First-principles data

(11-20) NaS<sub>2</sub>Zr surface (space group R-3m), slab thickness = 9.1 Å | r2SCAN | calculated E<sub>g</sub>: 0.00 eV
CdPb<sub>2</sub>Se<sub>4</sub>Sn (space group R3m) | r2SCAN | calculated E<sub>g</sub>: 0.55 eV
γ′-gallium(II) selenide, sheet, thickness of 2 layers | HSE06+D3 | calculated E<sub>g</sub>: 2.38 eV [measured: GaSe (trilayer, P-6m2): band gap = 2.3 eV (few layers, film, 3 layers, scanning tunnelling spectroscopy)]
AuNiSn<sub>6</sub> (space group C2/m) | HSE06 | calculated E<sub>g</sub>: 0.00 eV